DFT results

formula  symmetry  case  functional  remark  result  measured
As2In5NP2  R3m  -1.6% biaxial strain in the (0001) plane  r²SCAN50  -  volume 23 Å³ per atom  -
NiPtRh10  I4/mmm  -  DFT (r2SCAN)  -  volume 14 Å³ per atom  -
PdPtSi4  P4/mmm  at 10 GPa  DFT (PBEsol)  -  calculated energy gap 0.0 eV  -
Cd3SnS2Se2  Cmmm  on the lattice of Pb3SnS2Se2  DFT (PBEsol)  -  DOS within ~0.2 eV of E_F 0.159 states/eV per atom  -
As4CuZr2  P-4m2  -0.75% biaxial strain in the (001) plane  DFT (r2SCAN)  -  volume 18 Å³ per atom  -
Cu2O4Si  I-42d  +0.8% biaxial strain in the (001) plane  DFT (PBEsol)  doubtful  total energy per atom referenced to zero strain 0.377 meV/atom; mean in-plane stress (negative in compression) 0.448 GPa  -
AgCNb2  P63/mmc  -  PET-OMat-S (machine-learned potential)  -  stiffness matrix element C44 47.16 GPa; Poisson's ratio (Hill) 0.312; isotropic aggregate V_P 5.218 km s⁻¹; polycrystalline transverse sound velocity 2.725 km s⁻¹; elastic Debye temperature θ_D 364.5 K  -
ordered Zn0.25Hg0.75Te  Amm2  -  Stillinger-Weber (force field)  -  volume 35 Å³ per atom  -
NiV  P21/m  -0.8% uniaxial strain along [010]  hybrid DFT (HSE06)  -  volume 11 Å³ per atom  -
CdCsLiSe2  I-4m2  -  WC  -  CBM effective mass 0.18 m₀  -
N2NbTi2W  P4mm  -  PET-MAD-S 1.6 (machine-learned potential)  -  bulk modulus 197 GPa  -
B2NbO6Rb  R-3  -  DFT (r2SCAN)  doubtful  hole effective mass (harmonic mean over directions) 1.995 m₀  -
HfSnSe2Te2  P-3m1  -  r²SCAN+D3(BJ)  -  lowest zone-centre optic mode frequency (negative when imaginary) 21.65 cm-1  -
CaMgAgAu  Cm  -  hybrid DFT (HSE06)  -  calculated energy gap 0.0 eV  -
C15 Ni2Y  -  -  DFT (PBEsol)  -  density 7.761 g/cm³; nearest-neighbor distance averaged over all atoms 2.643 Å; lattice parameter along the a axis 7.068 Å; average distance from the Y site to its 16 nearest neighbors 2.963 Å  a = 7.12 Å (diffraction)
TaSiC2  P63mc  -  SevenNet-l3i5 (machine-learned potential)  -  lowest zone-centre optic mode frequency (negative when imaginary) 53.91 cm-1  -